Simulation summary

beryllium-doped GaP with a dopant concentration of 10^15.4 cm⁻³, annealed at 500 °C after growth at 700 °C, an anion share of 0.2 and a hydrogen partial pressure of 10^−2 bar
functional: VASP (PBEsol with hybrid band edges)
remark: an upper limit
log₁₀ of the concentration of compensating charges in cm⁻³: 12

Cu: the Cu(100) surface with 1 Cu, 1 O and 1 H added, structure 0b3895
functional: r2SCAN
E_rel (start = 0): -1.25 eV

marcasite P2Ru
functional: HSE06
theoretical direct band gap: 1.79 eV

Cu4LaRh (Cmmm)
functional: r2SCAN
ρ_calc: 8.80 g/cm^3
energy relative to competing phases: -32 meV/atom
energy of cohesion: 4.47 eV atom⁻¹
DOS at the Fermi level: 0.31 per eV per atom

Mg(IO3)2 (P21)
functional: an optimally tuned hybrid with spin-orbit coupling
theoretical bandgap energy: 5.98 eV

NbRh (Pmma)
functional: PBE
volume per atom: 15.9 Å³/atom
experiment: volume = 15.25 Å³/atom (diffraction)

CdCl2 (C2/m)
functional: r2SCAN+D4, averaged at 300 K
⟨m_h*⟩: 2.79 m₀

B3 BeSe
functional: HSE06
theoretical bandgap energy: 3.49 eV
experiment: band gap = 4.2 eV

HfO2: polar orthorhombic HfO2 with 5 H added, in charge state +1, structure af1cd7
functional: our DFT code (PBEsol)
E_rel (start = 0): 0.54 eV

Pd2ScY (Fm-3m)
functional: PBE
E_f: -0.86 eV atom⁻¹

cubic perovskite H3KMg
functional: r2SCAN
volume per atom: 12.7 Å³/atom
experiment: volume = 13.04 Å³/atom (diffraction)

BiHf2 (P4/nmm)
functional: r2SCAN+rVV10
ρ_calc: 13.09 g/cm^3
energy relative to competing phases: 105 meV/atom
energy of cohesion: 5.44 eV atom⁻¹
DOS at the Fermi level: 0.78 per eV per atom

O3SrZn2 (Immm)
functional: r2SCAN
net spin moment: 0.00 μB/atom

CoGaGe2Y (I4mm)
functional: r2SCAN
net spin moment: 0.00 μB/atom

AlBaPd (I41md)
functional: r2SCAN
ρ_calc: 5.44 g/cm^3
energy relative to competing phases: 125 meV/atom
energy of cohesion: 3.76 eV atom⁻¹
DOS at the Fermi level: 0.71 per eV per atom

LaMg3Ru2 (P6/mmm), (10-10) surface
functional: r2SCAN
surface energy: 0.56 J/m^2

AsGeIr (Pmn21)
functional: r2SCAN
net spin moment: 0.00 μB/atom

Ir2RhSn3Th3 (P3m1)
functional: r2SCAN
remark: the magnetic order is undecided
largest atomic magnetic moment: 0.16 Bohr magnetons
magnetization: 0.10 T
magnitude of the spin polarization at the Fermi level: 25 %
lowest energy among non-FM spin configurations, referenced to FM: 3 meV per magnetic atom

La3IrIn (Pm-3m)
functional: PBE
volume per atom: 35.2 Å³/atom

BrO2Pb2Tl (P4/nmm), (001) surface
functional: HSE06, with the vacuum from r2SCAN+rVV10
HSE06 depth of the valence band maximum below the vacuum level: 3.30 eV
hybrid-functional (HSE06) electron affinity at the most stable facet: 2.03 eV

NbC/AlN/GaN structure under −2% strain with a 13-monolayer AlN barrier and In in channel plane 4
functional: PBEsol
remark: planes in order from the GaN
sheet carrier density: 23.0 10¹²/cm²
barrier height (mean): 2.07 eV
smallest buckling amplitude among the nitride planes: 0.59 Å
depth of the 2DEG in the channel: 7.84 Å

Ca4Al6O13 (I-43m)
functional: r2SCAN (on a learned potential's structures, which DFT didn't relax again where its forces were small, with any size correction from that potential's own relaxations)
Cu interstitial migration barrier: 1.58 eV

Cl6LiRb2Sc (Fm-3m)
functional: r2SCAN+rVV10
net spin moment: 0.00 μB/atom

Cl6Cs2LiSc (R-3m)
functional: r2SCAN+rVV10
ρ_calc: 3.28 g/cm^3
energy relative to competing phases: -23 meV/atom
energy of cohesion: 3.99 eV atom⁻¹

Au2BaI4 (I41/a)
functional: r2SCAN+rVV10
net spin moment: 0.00 μB/atom

BaSi2 (P6/mmm)
functional: PBE
ρ_calc: 4.24 g/cm^3
energy of cohesion: 4.01 eV atom⁻¹
DOS at the Fermi level: 0.67 per eV per atom
experiment: BaSi2 (orthorhombic BaSi2 type, Pnma): density = 3.54 g/cm³

GaAs with 40% GaP, doped with 10^17.9 cm⁻³ Be, grown at 900 °C with anion share 0.4
functional: our DFT code (r2SCAN)
remark: in holes, at the solubility limit
log10 of the doping limit in cm⁻³: 20.41

GaP with 1×10¹⁷ cm⁻³ Cd at +0.45% strain
functional: VASP (r2SCAN)
remark: the next with an even envelope
energy separation to the next level: 25.9 meV

LaRh3Ti6 (Cmcm)
functional: r2SCAN
volume per atom: 17.9 Å³/atom

Ce in a {Ca11Y1}[Al4Sc3Mg1](Si9Ge3)O48 host
functional: VASP (LDA)
lattice parameter a of the host crystal: 11.963 Å
optical emission energy: 2.551 eV
phonon-induced line width at 300 K: 210 meV

WS2:Nb ([Nb] = 10^20.43 cm⁻³, growth temperature 1100 °C, anion share 0.85)
functional: HSE06 defect energies with mass action
remark: an upper limit
log₁₀ of the concentration of compensating charges in cm⁻³: 12

r-BN (R3m)
functional: r2SCAN+D4
net spin moment: 0.00 μB/atom